Formula & Space group & Method & Remark & Result & measured \\
\hline
La$_{2}$FeAlO$_{6}$ & Cmmm, no. 65 & r²SCAN+U & - & density 6.61 g/cm³; energy above competing phases 44 meV/atom & - \\
Ba$_{2}$BiNbO$_{6}$ & R$\bar{3}$, no. 148 & r²SCAN+rVV10 & - & density 7.15 g/cm³; energy above competing phases 18 meV/atom; cohesive energy 5.85 eV/atom & - \\
B1 lanthanum monotelluride & - & PBE & - & density 6.49 g/cm³; energy above competing phases -169 meV/atom; cohesive energy 4.92 eV/atom; states at Fermi level 0.77 per eV per atom & density = 6.68 g/cm³ (cubic, theoretical density) \\
Cs$_{2}$Sr$_{2}$Co$_{2}$O$_{7}$ & P$\bar{3}$1m, no. 162 & r²SCAN+U & - & magnetic moment 0.0 μB per atom & - \\
CsVCl3 & P63/mmc & r²SCAN+rVV10 & - & density 3.64 g/cm³; energy above competing phases -70 meV/atom; cohesive energy 4.03 eV/atom & - \\
Ca$_{2}$Fe$_{3}$O$_{8}$ & P$\bar{1}$, no. 2 & r2SCAN & - & magnetic moment 0.0 μB per atom & - \\
Zr$_{2}$Te$_{3}$I & P$\bar{3}$m1, no. 164 & r²SCAN+rVV10 & - & density 6.16 g/cm³; energy above competing phases 39 meV/atom; cohesive energy 4.53 eV/atom; states at Fermi level 0.41 per eV per atom & - \\
Cs$_{2}$C$_{7}$N$_{10}$ & P1, no. 1 & HSE06 & - & theoretical least direct gap 3.40 eV & - \\
TiRu$_{2}$Os$_{3}$Al$_{4}$ & R$\bar{3}$m, no. 166 & r2SCAN & - & magnetic moment 0.0 μB per atom & - \\
YPd2Sn & Fm-3m & r2SCAN & - & bulk modulus 118 GPa & - \\
Co$_{2}$TaAl & Fm$\bar{3}$m, no. 225 & r2SCAN & - & formation energy -0.5 eV per atom & - \\
CuSnCl$_{3}$ & R3c, no. 161 & HSE06 & - & theoretical band gap 3.5 eV & - \\
YRh$_{3}$Si$_{2}$ & Imma, no. 74 & r2SCAN & - & shear modulus 103.2 GPa; Young's modulus 262 GPa & - \\
Ni$_{5}$Fe$_{4}$S$_{8}$ & F$\bar{4}$3m, no. 216 & r2SCAN & - & magnetic moment 0.1 μB per atom & - \\
NaLaMn$_{2}$O$_{6}$ & R32, no. 155 & r²SCAN+U & - & theoretical band gap 1.2 eV & - \\
Rb$_{2}$WAs$_{2}$ & Ibam, no. 72 & r2SCAN & - & formation energy -0.4 eV per atom & - \\
NaY$_{2}$F$_{7}$ & Cmc2$_{1}$, no. 36 & PBE & - & formation energy -3.8 eV per atom & - \\
MgNiSi$_{2}$ & Cmcm, no. 63 & r2SCAN & - & density 4.18 g/cm³; energy above competing phases 61 meV/atom; cohesive energy 4.20 eV/atom; states at Fermi level 0.27 per eV per atom & - \\
CsRuSiO$_{5}$ & P4/nmm, no. 129 & r2SCAN & - & formation energy -1.9 eV per atom & - \\
Ta3Co & Pm-3n & PBE & - & density 15.24 g/cm³; energy above competing phases 95 meV/atom; cohesive energy 7.45 eV/atom; states at Fermi level 0.57 per eV per atom & - \\
CrMoBr6 & Fdd2 & PBE, unrelaxed & - & mean altermagnetic splitting in PBE 0.113 eV; largest altermagnetic splitting in PBE 0.64 eV; largest site moment in PBE 2.58 μB & - \\
MgCuAlH$_{6}$ & P4$_{2}$nm, no. 102 & r2SCAN & - & density 2.60 g/cm³; energy above competing phases 116 meV/atom; cohesive energy 2.60 eV/atom & - \\
Li$_{13}$Sn$_{5}$ & P$\bar{3}$m1, no. 164 & r2SCAN & - & density 3.51 g/cm³; energy above competing phases -1 meV/atom; cohesive energy 2.48 eV/atom; states at Fermi level 0.17 per eV per atom & density = 3.46 g/cm³ \\
LaAgHgAs$_{2}$ & P3m1, no. 156 & r²SCAN+rVV10 & - & magnetic moment 0.0 μB per atom & - \\
CeV$_{2}$Si$_{2}$N & P4/mmm, no. 123 & PBE & - & bulk modulus 164 GPa & - \\
SrMn$_{4}$O$_{8}$ & I4/m, no. 87 & r²SCAN+U & the magnetic order is undecided & largest atomic moment 3.06 μB; magnetisation 1.17 T; size of the spin polarisation at Fermi level 100 %; lead of parallel spins over the best other order 1 meV per magnetic atom & - \\
TaRu3C & Pm-3m & PBE & - & formation energy -0.1 eV per atom & - \\
Sr2Mg(BO3)2 & C2/m & r2SCAN & - & volume 11 Å³ per atom & volume = 11.35 Å³/atom (113 K, diffraction) \\
IrTeBr & P$\bar{3}$m1, no. 164 & r²SCAN+rVV10 & - & formation energy -0.3 eV per atom & - \\
FeBe$_{3}$ & Pm$\bar{3}$m, no. 221 & PBE & - & formation energy -0.2 eV per atom & - \\
half-Heusler LiCaAs & - & HSE06 & - & theoretical least direct gap 2.83 eV; density 2.75 g/cm³; energy above competing phases 99 meV/atom & - \\
Ba(OH)$_{2}$·H$_{2}$O & Cm, no. 8 & r²SCAN+rVV10 & - & density 3.57 g/cm³; energy above competing phases 20 meV/atom; cohesive energy 4.15 eV/atom & Ba(OH)2(H2O) (phase not stated): density = 3.743 g/cm³ (powder, relative density) \\